{"formula": "ordered In0.5Al0.5P (11-20)", "sg": "R3m", "case": "4.0 Å thin film", "xc": "PBE", "remark": "doubtful: it includes the strain energy of another functional's geometry", "surface formation energy [J m-2]": 0.6}
{"formula": "Zn3S2Se", "sg": "Cc", "case": "(010) surface, 11.4 Å film", "xc": "PBE+D3", "electron affinity χ [eV]": 3.5}
{"formula": "HfZrSe2Te2", "sg": "Pm", "case": "two-dimensional structure, 1L", "xc": "PBE+D3(BJ)", "vacuum work function [eV]": 4.8}
{"formula": "Al7P2As5", "sg": "R3m", "case": "Mg_{Al} center (site 1 of 7), on 1 of 21 sublattice sites", "xc": "PET-OMAD-S (machine-learned potential)", "energy of substitution [eV]": 0.6}
{"formula": "BiTeI", "sg": "P6_3mc", "case": "S_{I} center, on 1 of 8 sublattice sites", "xc": "r2SCAN", "remark": "doubtful: the moment doesn't fit the electron count, so bands are partly filled on this k-mesh", "total magnetic moment per cell [Bohr magnetons]": 0.889, "maximum atom-resolved spin moment [Bohr magnetons]": 0.229}
{"formula": "Hf2Ta3NbC6 (hafnium tantalum niobium carbide)", "sg": "Pm", "case": "B_{C} center (site 2 of 6), on 1 of 12 sublattice sites", "xc": "PBEsol", "DOS near EF (about ±0.4 eV) [states/eV per atom]": 0.280}
{"formula": "rock-salt SnSe", "sg": "Fm-3m", "xc": "PET-MAD-S 1.6 (machine-learned potential)", "K0 [GPa]": 50, "measured": "SnSe (alpha-SnSe, GeS type, orthorhombic Pnma): bulk modulus = 31.1 GPa (synchrotron powder XRD in DAC)"}
{"formula": "ordered W0.25Mo0.75S2", "sg": "Pm", "xc": "LDA", "calculated direct band gap [eV]": 1.120}
{"formula": "HfCoNiSi2", "sg": "I-4m2", "case": "(100) surface, 7.5 Å film", "xc": "PBEsol", "remark": "doubtful: it includes the strain energy of another functional's geometry", "surface formation energy [J m-2]": 2.6}
{"formula": "cubic Heusler Mn3Ge", "xc": "PBE", "remark": "doubtful", "DOS near EF (about ±0.4 eV) [states/eV per atom]": 0.745, "electron spin polarization in an energy window around EF [%]": 78.67, "maximum atom-resolved spin moment [Bohr magnetons]": 2.508, "measured": "Mn3Ge (hexagonal, P63/mmc): ordered moment = 2 μB (for Mn, neutron diffraction)"}
{"formula": "HfSn2GeO8", "sg": "Immm", "case": "In_{Sn} center, on 1 of 4 sublattice sites", "xc": "PBEsol", "remark": "doubtful: it includes the strain energy of another functional's geometry", "energy of substitution [eV]": 1.9}
{"formula": "ScTaC2 (scandium tantalum carbide)", "sg": "R-3m", "case": "S_{C} center, on 1 of 14 sublattice sites", "xc": "PBEsol", "energy of substitution [eV]": -1.1}
{"formula": "BaSrLaRuO6", "sg": "R3", "xc": "MACE-MPA-0 (machine-learned potential)", "volume [A^3/atom]": 16}
{"formula": "TiCoSi", "sg": "Pnma", "xc": "PBE", "formation energy from the elements [eV atom⁻¹]": -0.8}
{"formula": "Ga2TeSe", "sg": "R3m", "case": "sheet, 3 layers", "xc": "PBEsol+D3(BJ)+SOC", "remark": "doubtful", "electron affinity χ [eV]": 4.8}
{"formula": "W2Mo2S5Se3", "sg": "P3m1", "case": "W_{Mo} (q = 0) center (site 1 of 2), relative to the pure elements, supercell of 36 atoms", "xc": "PBE+D3(BJ)", "defect formation energy [eV]": 0.2}
{"formula": "hexagonal-diamond Ge", "sg": "P6_3/mmc", "case": "V_{Ge} (q = 0) center, relative to the pure elements, supercell of 48 atoms", "xc": "r2SCAN", "defect formation energy [eV]": 2.7, "measured": "Ge (Fd-3m): vacancy formation energy = 2.01 eV"}
{"formula": "ordered Ge0.2Si0.8", "sg": "R-3m", "case": "B_{Si} center (site 3 of 4), on 1 of 32 sublattice sites", "xc": "PBEsol", "a-axis length [Å]": 3.837, "unit-cell edge length c [Å]": 47.18, "⟨d⟩ from the doped site to its 4 NNs [Å]": 2.089, "volume change per atom [%]": -2.277}
{"formula": "Ni6TlAlN2 (nickel thallium aluminum nitride)", "sg": "P4/mmm", "case": "V_{Al} (q = 0) center, supercell of 40 atoms", "xc": "PBEsol", "average displacement of first-nearest-neighbor atoms away from the defect site [Å]": 0.096, "max. displacement of host atoms [Å]": 0.112}
{"formula": "ZrSiC2", "sg": "R3m", "xc": "SevenNet-0 (machine-learned potential)", "lowest optical phonon frequency at Γ (imaginary shown as negative) [cm⁻¹]": 141.6}
{"formula": "GeCrTe3", "case": "Ga_{Cr} center in a sheet, on 1 of 6 sublattice sites", "xc": "rSCAN", "electron affinity χ [eV]": 4.7}
{"formula": "AlN", "sg": "Fm-3m", "xc": "LDA", "calculated maximum gap around the Fermi energy [eV]": 4.257, "calculated highest occupied to lowest unoccupied eigenvalue gap [eV]": 4.257, "measured": "AlN (hexagonal): band gap = 6.2 eV (300 K, direct)"}
{"formula": "PtTe (platinum telluride)", "sg": "R-3m", "case": "two-dimensional structure, 1L", "xc": "rev-vdW-DF2", "DOS near EF (about ±0.2 eV) [states/eV per atom]": 0.610}
{"formula": "CdZn2S2Se", "sg": "Imm2", "case": "(100) surface, 7.9 Å film", "xc": "GLLB-SC", "calculated band gap [eV]": 3.4}